Computed values

ordered Sn0.25Ge0.375Si0.375 [Cm, #8] by GFN1-xTB (tight binding) → Debye characteristic temperature from elastic data 301.3 K
1T-PtS2 [P-3m1], on the lattice of PtSe2 by PBE+D3(BJ) (remark: without LO-TO splitting) → top zone-centre optical mode 302 cm-1; vs experiment: PtS2 (P-3m1): highest zone-centre phonon 343 cm⁻¹ (film, Raman)
Ge2Sn [P3m1, #156], (0001) in-plane biaxial strain of -1.5% by GFN1-xTB (tight binding) → elastic strain energy 4.189 meV/atom, average in-plane stress (tensile positive) -1.470 GPa
TaNbW2S8 [P-6m2], on the lattice of TaNbW2Se8 by WC (remark: doubtful) → electronic DOS in a window of about ±0.4 eV centered on the Fermi energy 0.355 states/eV per atom
HgCuAgI4 [P222, #16] by WC → calculated minimum direct band gap 0.594 eV
WSSe, sheet by revPBE → conduction band minimum below the vacuum level 3.7 eV
CaCu5-type Ni5La [P6/mmm, #191], (11-20) in-plane biaxial strain of +1.5% by PBEsol → calculated band gap 0.0 eV; vs experiment: unstrained Ni5La (Haucke compound, P6/mmm): band gap 0 eV (a metal, no gap)
ordered Zn0.5Cd0.5Se0.25Te0.75 [R3m, #160], (0001) in-plane biaxial strain of -3.6% by LDA (remark: doubtful: the gap is so narrow that the bands may be crossed or inverted) → calculated minimum direct band gap 0.091 eV
Hf2Cu2MnF14 [P1, #1] by PBE+U → ΔE_f -3.2 eV per atom
Ga2Cd2O5 [P-3m1, #164] by HSE06@PBE → calculated band gap 2.0 eV
ordered W0.75Mo0.25SeTe [Pm, #6] by rev-vdW-DF2 → volume 23 Å3/atom
TaP [P-62m, #189] by PBE → electronic DOS in a window of about ±0.2 eV centered on the Fermi energy 0.345 states/eV per atom
high-temperature tetragonal NbPO5 by r2SCAN+rVV10 → calculated band gap 3.7 eV
Al2InAs3 [P3m1, #156], (0001) in-plane biaxial strain of -2% by MACE-MPA-0 (machine-learned potential) → elastic strain energy 9.066 meV/atom, average in-plane stress (tensile positive) -2.974 GPa
TaNbO5 [Pmm2] by HSE06@PBE → calculated band gap 3.9 eV
TlI, ultrathin sheet, under an in-plane biaxial strain of +3% by LDA → elastic strain energy 11.54 meV/atom, mean in-plane 2D stress (positive = tensile) 1.004 N/m
MgGeN2 [P3m1] by PET-OMAD-S (machine-learned potential) → C44 46.86 GPa
cubic TiBaO3 [Pm-3m, #221] by GW (G0W0 from PBE) → calculated minimum direct band gap 3.180 eV; vs experiment: band gap 3.41 eV (thermal gap from high-temperature equilibrium conductivity (above 600 C), conductivity minimum vs PO2)
TiMoTe4 [P21/m] by SCAN → electronic DOS in a window of about ±0.4 eV centered on the Fermi energy 0.386 states/eV per atom
GaP by PBEsol+SOC → calculated minimum direct band gap 1.538 eV; vs experiment: smallest direct gap 2.78 eV (E0 end point of the alloy series)
Sr3PbTi2O9 [P4/mmm] by PBE → volume 13 Å3/atom
CdZn4S5 [I-4m2], on the lattice of CdZn4Se5 by PBE → calculated band gap 1.2 eV; vs experiment: CdZn4S5 (alloy, F-43m): band gap 3.25 eV (film, 190 nm, optical absorption)
Ca2HfSnTe6 [P-3m1], at 3 GPa by PBE → electronic DOS in a window of about ±0.2 eV centered on the Fermi energy 0.516 states/eV per atom
Zr2HfSiO8 [I-4, #82] by PBEsol → ΔE_f -3.4 eV per atom
L12 Pd3Y [Pm-3m, #221] by r2SCAN → electronic DOS in a window of about ±0.2 eV centered on the Fermi energy 0.410 states/eV per atom, Fermi-surface average of v_F 5.167 10⁵ m/s, Voigt–Reuss–Hill shear modulus 59.36 GPa, polycrystalline Young's modulus (Hill) 155.9 GPa, C11 197.4 GPa, C12 109.8 GPa
GeBi2Ga2Te7 [P-3m1, #164] by r2SCAN → electronic DOS in a window of about ±0.4 eV centered on the Fermi energy 0.289 states/eV per atom
Fe3CrCo2O8 [R-3m, #166], (0001) in-plane biaxial strain of -1.5% by PBE → magnetic moment per atom 0.6 Bohr magnetons per atom; vs experiment: unstrained CoFe1.5Cr0.5O4 (alloy, Fd-3m): saturation moment per atom 0.416 μB (5 K, SQUID hysteresis loop to 5 T)
TeMoO6 [I4/m] by PBE → ΔE_f -1.3 eV per atom
CuAu-type BiNa, pressure: 0.5 GPa by r2SCAN → volume 28 Å3/atom
MnI2, ultrathin sheet by PBE → mean in-plane stiffness (2D Young's modulus) 26.75 N/m, largest local spin magnetic moment μ_spin 4.277 Bohr magnetons
SnGe2Te3 [P4/mmm, #123], pressure: 2 GPa by PBE → volume 28 Å3/atom
ZrC [P63/mmc], at 10 GPa by r2SCAN+rVV10+SOC → volume 12 Å3/atom; vs experiment: ZrC (Fm-3m) at ambient pressure: volume 12.98 Å³/atom (298 K, diffraction)